compound  symmetry  method  volume [Å^3/atom]  experimental value
KAm2Br6  P-31m  r²SCAN+rVV10  37.3  -
CaEu$_2$V$_2$O$_8$  R$\bar{3}$m, No. 166  DFT-r2SCAN  13.4  -
Zr$_5$GaGe$_3$  P6$_3$/mcm, No. 193  DFT-r2SCAN  19.0  -
B2 YAu  -  DFT-r2SCAN  23.0  volume 22.54 Å³/atom (diffraction)
Ca$_4$SiBi  C2/c, No. 15  DFT-r2SCAN  32.0  -
Sc$_2$CrAgC  P4/mmm, No. 123  DFT-r2SCAN  16.4  -
EuCmO$_4$  R$\bar{3}$m, No. 166  DFT-r2SCAN  13.2  -
Mn$_2$Fe(PO$_4$)$_3$  C2/c, No. 15  r²SCAN+U  11.9  -